DFT results

Crystal	Space group	System	Theory	Remark	Result	expt.
PbB5O7F3	Cmc21	-	r2SCAN meta-GGA	-	volume 11.1 Å^3/atom	volume = 11.08 Å³/atom (296 K, diffraction)
rhombohedral Mg₃SeO₆	R3̄, #148	at 300 K	r2SCAN meta-GGA	-	heat-carrier mean free path (median) 50 nm; median phonon group velocity (heat-carrying modes) 4.6 km/s; τ_median of heat-conducting phonons 10 ps	-
rhombohedral CaAl₂O(BO₃)₂	R3̄c, #167	-	r2SCAN meta-GGA	-	thermal expansion coefficient along the a axis at room temperature -0.6 10⁻⁶/K; αb (300 K) -0.6 10⁻⁶/K; αc(300 K) 1.2 10⁻⁶/K	-
trigonal Sc₂O₂S	P3̄m1, #164	-	r2SCAN meta-GGA	without LO-TO splitting	highest optical phonon frequency at Γ 521 1/cm	-
tetragonal CsKNa₂Li₁₂Si₄O₁₆	I4/m, #87	-	r2SCAN meta-GGA	-	E_form -2.51 eV per atom	-
triclinic Cu₂AuF₈	P1̄, #2	at 300 K	r²SCAN+rVV10	-	upper cut-off frequency enclosing 50% of the integrated spectral thermal conductivity κ(ω) for 100 nm grains 51 1/cm; upper cut-off frequency enclosing 90% of the integrated spectral thermal conductivity κ(ω) for 100 nm grains 168 1/cm	-
Sr4Cu2O7	P21/c	-	r2SCAN meta-GGA	-	strontium phonon band centre 145 1/cm; copper phonon band centre 271 1/cm; oxygen phonon band centre 371 1/cm	-
rocksalt CaTe	Fm3̄m, #225	at 300 K	r²SCAN+rVV10	-	upper cut-off frequency enclosing 50% of the integrated spectral thermal conductivity κ(ω) for 100 nm grains 70 1/cm; upper cut-off frequency enclosing 90% of the integrated spectral thermal conductivity κ(ω) for 100 nm grains 103 1/cm	-
tetragonal Ag₂AlBO₄	I4̄, #82	-	r2SCAN meta-GGA	-	longitudinal e_max 0.52 C m⁻²; longitudinal d_max 4.5 pC/N; maximum shear piezoelectric coefficient d 9.6 pC/N; magnitude of the hydrostatic piezoelectric coefficient dh 0.0 pC/N; largest longitudinal piezoelectric voltage constant 48.5 mV m/N; maximum piezoelectric coupling k² for the thickness mode 1.3 %	-
orthorhombic BaAu₂GeS₄	I222, #23	-	r2SCAN meta-GGA	signs depend on the cell's orientation	SHG coefficient d14 14.0 pm/V	-
orthorhombic Sr₃Mo₂N₆	Imm2, #44	at 600 K	r2SCAN meta-GGA	-	upper cut-off frequency enclosing 50% of the integrated spectral thermal conductivity κ(ω) for 100 nm grains 76 1/cm; upper cut-off frequency enclosing 90% of the integrated spectral thermal conductivity κ(ω) for 100 nm grains 573 1/cm	-
Sr2Ca2BiSbO	I4mm	-	r²SCAN+rVV10	-	specific heat at constant volume at 298 K 0.274 J/g·K	-
rhombohedral MgZnSe₂	R3m, #160	-	r²SCAN+rVV10	-	E_form -1.12 eV per atom	-
monoclinic Au₂SbS₂	C2/m, #12	holes	r²SCAN + SOC	The undoped crystal's own electrons and holes change the coefficient by 10 μV/K or more up to 10¹⁸ per cm³ at 600 K and up to 10¹⁹ at 900 K, and the second set's often at heavier doping and lower temperature too. Those values, of which some even have their sign reversed, hang on the gap, and on giving electrons and holes the same relaxation time. r2SCAN usually makes a gap too narrow. HSE06 gives these bands a gap of 1.18 eV	thermopower S with 1e+18 carriers/cm³ at 600 K 618 μV/K; thermopower S with 1e+19 carriers/cm³ at 600 K 479 μV/K; thermopower S with 1e+20 carriers/cm³ at 600 K 292 μV/K; thermopower S with 1e+21 carriers/cm³ at 600 K 135 μV/K	-
monoclinic Tb₃ONSe₂	C2/m, #12	at 600 K	r2SCAN meta-GGA	-	median phonon group velocity (heat-carrying modes, κ_max direction) 1.4 km/s; κ-weighted median phonon lifetime for transport along the most conductive direction 4.9 ps	-
cubic Mg₃N₂	Ia3̄, #206	at 300 K	r2SCAN meta-GGA	-	frequency ω at which the normalized cumulative κL reaches 50% 88 1/cm; frequency ω at which the normalized cumulative κL reaches 90% 193 1/cm	-
double perovskite Ba₂ScTaO₆	-	-	r2SCAN meta-GGA	-	maximum phonon wavenumber 812 1/cm; phonon band centre 301 1/cm; Debye temperature θD from the average phonon frequency 577 K; max. phononic bandgap width 140 1/cm; zero-point vibrational energy 55.9 meV/atom; specific heat at constant volume at 298 K 0.342 J/g·K	-
orthorhombic SrScO(BO₃)	Pnma, #62	at 300 K	r2SCAN meta-GGA	-	lattice contribution to the thermal conductivity 5.4 W/m·K; isotope-pure lattice thermal conductivity (LTC) 5.5 W/m·K; lattice thermal conductivity of a polycrystal with 100 nm grains 4.1 W/m·K; lattice component of thermal diffusivity 2.3 mm²/s; volumetric heat capacity at constant volume 2.31 MJ/(m³ K); heat-capacity-weighted anharmonic phonon linewidth as a percentage of frequency 2.0	-
rhombohedral HfZrRh₂Sb₂	R3m, #160	at 600 K	r2SCAN meta-GGA	-	lattice contribution to the thermal conductivity along a within one grain of size 100 nm 4.9 W/m·K; lattice thermal conductivity along the b axis within a single 100 nm grain 4.9 W/m·K; intragrain lattice thermal conductivity along c for a grain size of 100 nm 4.4 W/m·K	-
Cs2AgTaS4	Fddd	electrons	HSE06 + SOC	-	thermopower S with 1e+18 carriers/cm³ at 600 K -702 μV/K; thermopower S with 1e+19 carriers/cm³ at 600 K -504 μV/K; thermopower S with 1e+20 carriers/cm³ at 600 K -308 μV/K; thermopower S with 1e+21 carriers/cm³ at 600 K -122 μV/K	-
ZnRh₂O₄ spinel	-	-	r2SCAN meta-GGA	-	zinc phonon band centre 179 1/cm; rhodium phonon band centre 264 1/cm; oxygen phonon band centre 497 1/cm	-
tetragonal Dy₂O₂Te	I4/mmm, #139	holes	HSE06 hybrid DFT	-	thermopower S with 1e+18 carriers/cm³ at 900 K 720 μV/K; thermopower S with 1e+19 carriers/cm³ at 900 K 522 μV/K; thermopower S with 1e+20 carriers/cm³ at 900 K 324 μV/K; thermopower S with 1e+21 carriers/cm³ at 900 K 135 μV/K	-
monoclinic SmZrF₇	P2₁, #4	at 300 K	r2SCAN meta-GGA	-	κph ∥ a 0.99 W/m·K; κL along b 1.1 W/m·K; lattice thermal conductivity along the c axis 0.89 W/m·K	-
rhombohedral Y₃MgRh₄	R3̄m, #166	-	r2SCAN meta-GGA	-	total e–ph coupling constant 0.14; percentage of the electron-phonon coupling constant λ from the three lowest branches 31 %; superconducting Tc 0.00 K; superconducting critical temperature Tc (anisotropic calculation) 0.00 K; phonon-enhanced Sommerfeld coefficient 7.2 mJ/(K² mol of formula units); N(EF) for both spins 0.34 per eV per atom	-
orthorhombic CaZn₂Ti₂O₇	Imm2, #44	at 300 K	r2SCAN meta-GGA	-	lattice contribution to the thermal conductivity along a within one grain of size 100 nm 5.7 W/m·K; lattice thermal conductivity along the b axis within a single 100 nm grain 3.1 W/m·K; intragrain lattice thermal conductivity along c for a grain size of 100 nm 4.0 W/m·K	-
cubic RbMgF₃	-	electrons	r²SCAN + SOC	-	thermopower S with 1e+18 carriers/cm³ at room temperature -398 μV/K; thermopower S with 1e+19 carriers/cm³ at room temperature -208 μV/K; thermopower S with 1e+20 carriers/cm³ at room temperature -65 μV/K	-
tialite (Al₂TiO₅)	-	-	r2SCAN meta-GGA	-	static dielectric constant 14.3	-
cubic SnV₄S₈	F4̄3m, #216	-	r²SCAN+U and PBEsol+U	-	static dielectric constant 13.4	-
trigonal AgInP₂Se₆	P3̄1c, #163	-	HSE06 + SOC	-	undoped electrical conductivity over relaxation time along the a axis at 900 K 0.0017 ×10¹⁸ per Ω m s; σc/τ (undoped, 900 K) 0.0011 ×10¹⁸ per Ω m s	-
Sn(NH2)2F2	C2/m	-	r²SCAN and r²SCAN+rVV10	-	static dielectric constant 6.1	-
tetragonal RhSbO₄	I4₁md, #109	holes	r²SCAN + SOC	The undoped crystal's own electrons and holes change the coefficient by 10 μV/K or more up to 10¹⁸ per cm³ at 600 K and up to 10²⁰ at 900 K, and the second set's often at heavier doping and lower temperature too. Those values, of which some even have their sign reversed, hang on the gap, and on giving electrons and holes the same relaxation time. r2SCAN usually makes a gap too narrow. HSE06 gives these bands a gap of 1.98 eV	thermopower S with 1e+18 carriers/cm³ at room temperature 720 μV/K; thermopower S with 1e+19 carriers/cm³ at room temperature 522 μV/K; thermopower S with 1e+20 carriers/cm³ at room temperature 327 μV/K; thermopower S with 1e+21 carriers/cm³ at room temperature 155 μV/K	-
SrCaZnSb2	Cmc21	electrons	HSE06 + SOC	-	maximum power factor per unit relaxation time (PF/τ) at room temperature 3.7 ×10¹⁰ W/(m K² s); maximum power factor per unit relaxation time (PF/τ) at 600 K 10 ×10¹⁰ W/(m K² s); maximum power factor per unit relaxation time (PF/τ) at 900 K 18 ×10¹⁰ W/(m K² s)	-